DFT results

At the PET-MAD-S 1.6+D3(BJ) (machine-learned potential) level, AgNaCl2 (P4/mmm, no. 123) (1/1 SL) shows a V/N of 21 Å^3/atom.

At the DFT-LDA level, SiSe2 (Ibam) (remark: doubtful: it relaxed to a cell whose proportions differ from the given one's by over 8%) shows a V/N of 26 Å^3/atom. Measurements on it find a volume of 28.25 Å³/atom (diffraction).

According to GGA-PBEsol, InScN2 (P3m1, no. 156) (4/4 SL) has a V/N of 14 Å^3/atom.

According to rev-vdW-DF2, ReMoS2TeSe (Pm, no. 6) (2/2 SL) has a V/N of 20 Å^3/atom.

At the PET-OMAD-S (machine-learned potential) level, Cd2ZnHgS2Se2 (R3m) (2 + 2 superlattice) shows a V/N of 25 Å^3/atom.

At the MACE-MPA-0 (machine-learned potential) level, Al2Pt2Co2NbTi (Pmmm, no. 47) (1/1 SL) shows a V/N of 14 Å^3/atom.

According to r2SCAN meta-GGA, La2Br3Cl3 (P-6, no. 174) (1/1 SL) has a V/N of 29 Å^3/atom.

According to GGA-PBEsol, CdHgZn2Se2Te2 (Pmm2) (1 + 1 superlattice) has a V/N of 28 Å^3/atom.